Calculations on cubic Ag4 As3 Mg4 Sb1 (space group P-43m, no. 215) with PET-OMAD-S (machine-learned potential) yield a cell volume per atom of 20.6 Å3/atom.
Calculations on rock salt strontium monoselenide (+1.5% uniaxial strain along [001], other dimensions held) with MS2 yield a direction-averaged hole mass m_h (harmonic mean) of 0.490 mₑ, a strain energy per atom of 1.694 meV atom⁻¹ and an axial stress under uniaxial loading (tensile positive) of 1.436 GPa.
Calculations on B2 MgAg (space group Pm-3m, no. 221) with DFT-PBEsol yield a N(E) within ~0.2 eV of E_F of 0.279 states/eV per atom, an avg. Fermi velocity v_F of 12.72 10⁵ m/s, a Hill shear modulus of 31.86 GPa, an E_Hill of 83.48 GPa, a C11 of 91.10 GPa and a C12 of 64.24 GPa. Experiment gives MgAg (Pm-3m) a C11 of 84 GPa (B2, single crystal, 298 K) and a C12 of 57.65 GPa (beta', single crystal, 200 K).
With DFT (r2SCAN), we obtain for vacancy-ordered double perovskite rubidium hexabromopalladate(IV) (space group Fm-3m, no. 225) a cell volume per atom of 31.9 Å3/atom. Experimentally, it has a volume of 27.94 Å³/atom (diffraction).
Calculations on rhombohedral C2 Mo1 Ta1 V1 (space group R3m, no. 160) with DFT-PBEsol (remark: without LO-TO splitting) yield a highest optical phonon frequency at Γ of 676 cm-1.
With DFT-PBEsol, we obtain for rhombohedral Ag1 Cu1 Sn1 (space group R3m, no. 160) a C13 of 79.02 GPa, a C33 of 145.9 GPa, a C44 of 33.25 GPa, a Poisson's ratio (Voigt–Reuss–Hill average) of 0.389, a polycrystalline longitudinal elastic wave velocity v_l of 3.625 km/s and a transverse acoustic velocity v_T in polycrystalline form of 1.543 km/s.
Calculations on B1 yttrium monoarsenide (-4.5% biaxial strain in the (001) plane) with DFT-PBEsol yield a strain energy per atom of 76.85 meV atom⁻¹ and a mean in-plane stress (negative in compression) of -12.97 GPa.
Calculations on K (space group Im-3m) with DFT-PBE yield a N(E) within ~0.2 eV of E_F of 0.654 states/eV per atom, an avg. Fermi velocity v_F of 9.066 10⁵ m/s, a Drude plasma energy ħω_p averaged over directions of 4.639 eV and a bulk resistivity × MFP, directional mean of 20.34 10⁻¹⁶ Ω m². Experiment gives it a plasma energy of 3.84 eV (300 K, extrapolated from infrared, Drude fit from infrared).
With DFT-PBEsol, we obtain for CsCl-type osmium monosilicide a theoretical density of 14.29 g/cm^3, a mean nearest-neighbour distance of 2.545 Å, a unit-cell edge length a of 2.938 Å and an average distance from the Os site to its 8 nearest neighbors of 2.545 Å. In experiments on it, the density is 13.98 g/cm³ (CsCl type) and a = 2.96 Å (B2).
With DFT-PBE, we obtain for antifluorite disodium selenide (+2% biaxial strain in the (001) plane) a cell volume per atom of 27.4 Å3/atom. Experimentally, unstrained Na2Se (Fm-3m) has a volume of 26.31 Å³/atom (diffraction).
Calculations on Ta2Si (space group I4/mcm) (+3% biaxial strain in the (110) plane) with DFT (r2SCAN) yield a calculated E_gap of 0.00 eV. Experimentally, unstrained Ta2Si (I4/mcm) has a band gap of 0 eV (metallic, no gap).
Calculations on B1 sodium bromide (-1% biaxial strain in the (110) plane) with SCAN yield an electron effective mass of 0.33 mₑ.
Calculations on tetragonal C2 Si1 Ti1 (space group P-4m2, no. 115) with MACE-MPA-0 (machine-learned potential) yield a bulk modulus B of 168 GPa.
With DFT-PBEsol, we obtain for monoclinic ordered Cd0.25Zn0.75O (space group Cm, no. 8) (remark: doubtful: the gap is so narrow that the bands may be inverted) a direction-averaged hole mass m_h (harmonic mean) of 0.193 mₑ.
With DFT-PBE, we obtain for cubic aluminium arsenide (+1.5% uniaxial strain along [111]) a strain energy per atom of 2.014 meV atom⁻¹ and an axial stress under uniaxial loading (tensile positive) of 1.831 GPa.
With PET-OMAD-S (machine-learned potential), we obtain for Sc2AlC2 (space group I4/mmm) a bulk modulus B of 127 GPa.
With optB86b-vdW, we obtain for tetragonal ordered Sc0.5Al0.5N (space group P4/nmm, no. 129) a calculated smallest direct gap of 0.219 eV.
Calculations on Heusler VFe2Al with PET-OMAD-S (machine-learned potential) yield a polycrystalline longitudinal elastic wave velocity v_l of 7.506 km/s, a transverse acoustic velocity v_T in polycrystalline form of 4.297 km/s and an elastic Debye temperature θ_D of 635.0 K.
Calculations on AuGa2 (space group Fm-3m) with PET-OMAD-S (machine-learned potential) yield a polycrystalline longitudinal elastic wave velocity v_l of 3.171 km/s, a transverse acoustic velocity v_T in polycrystalline form of 1.085 km/s and an elastic Debye temperature θ_D of 138.3 K. In the lab, it shows a Debye temperature of 192 K (calorimetric, specific heat at 1.4-4.2 K).
Calculations on ε-titanium(II) hydride (at 12 GPa) with PET-OMAD-S (machine-learned potential) yield a Hill shear modulus of 33.98 GPa, an E_Hill of 95.93 GPa, a C11 of 288.2 GPa, a C12 of 127.9 GPa, a C13 of 157.2 GPa and a C33 of 191.9 GPa.
Calculations on orthorhombic ordered Si0.5Ge0.5 (space group Pmma, no. 51) (-1.5% biaxial strain in the (001) plane) with DFT-PBE yield a cell volume per atom of 21.7 Å3/atom.
Calculations on K3AuO (space group Pm-3m) (-0.5% biaxial strain in the (001) plane) with mBJ (remark: doubtful) yield an electron effective mass of 0.52 mₑ.
Calculations on rhombohedral Cu2 Ga1 O4 Sc1 (space group R-3m, no. 166) (2 + 2 superlattice) with DFT (r2SCAN) yield a calculated E_gap of 1.25 eV.
Calculations on trigonal Cs2 I3 Rb1 (space group P-3m1, no. 164) with DFT-PBE yield a cell volume per atom of 49.0 Å3/atom.